Formula  Symmetry  System  Method  Remark  Volume per atom [Å³/atom]  observed
Hg6S3SeTe2  P3m1  -  DFT-PBEsol  -  29.0  -
trigonal Co2CdSiO6  P-3m1  -  MACE-MPA-0 (machine-learned potential)  doubtful: it relaxed to a cell whose proportions differ from the given one's by over 8%  11.1  -
Mg2AsI  R3m  at 2 GPa  PET-OMat-S (machine-learned potential)  -  30.1  -
trigonal ordered CdSe0.5Te0.5  P3m1  -  DFT (LDA)  -  30.1  -
wolframite-type ScTaO4  P2/c  -  PET-MAD-S 1.6+D3(BJ) (machine-learned potential)  -  11.5  -
monoclinic CuCo2Ru  Cm  under biaxial strain of -3% in the (100) plane  SevenNet-0 (machine-learned potential)  -  11.6  -
orthorhombic MoTi3N2  Imm2  ε_[010] = -1.5%, uniaxial  PET-OMAD-S (machine-learned potential)  -  12.0  -
tetragonal Sc2YLaO6  I-42m  under biaxial strain of +1% in the (110) plane  DFT-PBEsol  -  12.7  -
orthorhombic Sn8AuNi  C222  under biaxial strain of +2% in the (001) plane  DFT (r2SCAN)  -  24.7  -
tetragonal ordered Hf0.5Zr0.5N  P4/mmm  under biaxial strain of +1% in the (001) plane  DFT-PBEsol  -  11.8  -
calcite CaCO3  R-3c  at 4 GPa  MACE-MPA-0 (machine-learned potential)  -  12.0  CaCO3 (R-3c) at ambient pressure: volume 12.27 Å³/atom (diffraction)
hexagonal NiPtCo6  P-6m2  -  DFT-PBEsol  doubtful: the cell isn't fully relaxed  11.1  -